Simulation summary

Within PET-OMat-S (machine-learned potential), Ca2SbCl (space group P3m1) is found to have a volume of 34.8 Å^3/atom. rutile SnO2 (space group P42/mnm) (-1.5% uniaxial strain along [001]) was studied in DFT-PBEsol, where its mean strain normal to the load axis equals 0.563 %. MgCo6P4 (space group P-6m2) was studied in DFT-PBEsol, where its DOS within ~0.4 eV of E_F equals 0.572 states/eV per atom. Within GFN1-xTB (tight binding), a 2D slab of PtSe2 is found to have a mean 2D Young's modulus of 46.17 N/m. LiCuSi (space group P-62m) was studied in DFT-r2SCAN, where its DOS within ~0.2 eV of E_F equals 0.313 states/eV per atom. Within rVV10, cubic MnTe (space group Fm-3m) (remark: not the ground state; without LO-TO splitting) is found to have a top zone-centre optical mode of 131 1/cm. In experiments on MnTe (F-43m), the highest zone-centre phonon is 190 cm⁻¹ (film, 17 K, Raman scattering). Within PBE+U, CdVFeO4 (space group Pnma) is found to have a max. atomic spin moment m_s of 4.280 μB. monoclinic Pt4SiGe3 (space group Pm) was studied in optB88-vdW, where its DOS within ~0.2 eV of E_F equals 0.270 states/eV per atom. Within PET-OMAD-S (machine-learned potential), TiSi2NbC4 (space group P3m1) (-2.4% biaxial strain in the (0001) plane, other dimensions held) is found to have an E(ε) − E(0) of 19.42 meV per atom and a mean in-plane stress (negative in compression) of -11.33 GPa. Within optB88-vdW, orthorhombic InYSr2Te5 (space group Cmc21) (remark: doubtful: it includes the strain energy of another functional's geometry) is found to have a ΔH_f of -1.31 eV atom⁻¹. Within DFT (LDA), orthorhombic AlScGaN3 (space group Imm2) is found to have a ΔH_f of -1.36 eV atom⁻¹. Within PW91, trigonal ZnCdS2 (space group P3m1) (+1% [11-20] uniaxial strain) is found to have a volume of 23.3 Å^3/atom. Within DFT (LDA), rhombohedral VTi2Hf2N5 (space group R3m) is found to have a ΔH_f of -2.23 eV atom⁻¹. tetragonal Sn4AuGd2 (space group P-4m2) (keeping the Gd2AuBi4 lattice) was studied in DFT-PBEsol (remark: doubtful), where its DOS within ~0.2 eV of E_F equals 0.588 states/eV per atom and its spin polarisation in the vicinity of the Fermi level equals -29.59 %. Within SevenNet-l3i5 (machine-learned potential), monoclinic Zr3Ge3N8 (space group C2) is found to have an isotropic shear modulus μ (Hill approximation) of 57.12 GPa, a VRH Young's modulus of 151.4 GPa, a Poisson's ratio (Hill) of 0.325, a polycrystalline P-wave velocity of 6.333 km/s, a transverse acoustic velocity v_T in polycrystalline form of 3.226 km/s and a Debye temperature (elastic) of 457.2 K. Within DFT-PBEsol, triclinic GaAl3B2N6 (space group P1) is found to have a volume of 8.9 Å^3/atom. zinc-blende SiGe (space group F-43m) (+0.75% equibiaxial strain in (001)) was studied in DFT-PBE, where its volume equals 22.3 Å^3/atom. rhombohedral GaScN2 (space group R-3m) was studied in DFT-PBE, where its isotropic shear modulus μ (Hill approximation) equals 90.66 GPa, its VRH Young's modulus equals 236.4 GPa, its second-order elastic constant C11 equals 395.5 GPa, its second-order elastic constant C12 equals 126.2 GPa and its second-order elastic constant C13 equals 89.47 GPa. inverse perovskite AlTi3N (+3% [110] uniaxial strain) was studied in MACE-MPA-0+D3(BJ) (machine-learned potential), where its E(ε) − E(0) equals 8.937 meV per atom and its stress along the uniaxial loading direction (positive for tension) equals 6.870 GPa. Within DFT-PBE, monoclinic GeSi11 (space group Cm) (+3.6% equibiaxial strain in (001)) (remark: doubtful: the gap is so narrow that the bands may be crossed or inverted) is found to have a calculated E_g of 0.14 eV. A 2D slab of Bi3Sb3Se2STe6 (ε_yy = +4.5%, other strain components zero, y in-plane and ⊥ shortest lattice vector) was studied in DFT-PBE, where its effective mass of electrons equals 0.11 m_0. Within GW (G0W0@PBE), trigonal TiZrS4 (space group P-3m1) (+3% biaxial strain parallel to (0001), zero out-of-plane strain) is found to have a calculated E_g of 1.09 eV. Within revPBE, a sheet of GeS (+2.4% biaxial strain in its plane) is found to have a hole eff. mass (directional harmonic avg.) of 0.754 m_0, an E(ε) − E(0) of 4.411 meV per atom and a mean in-plane stress (σ_xx + σ_yy)/2 (negative in compression) of 0.710 N/m. Within DFT-r2SCAN, TaNbC2 (space group P4/mmm) (remark: doubtful) is found to have a ⟨v_F⟩ of 8.946 10⁵ m/s.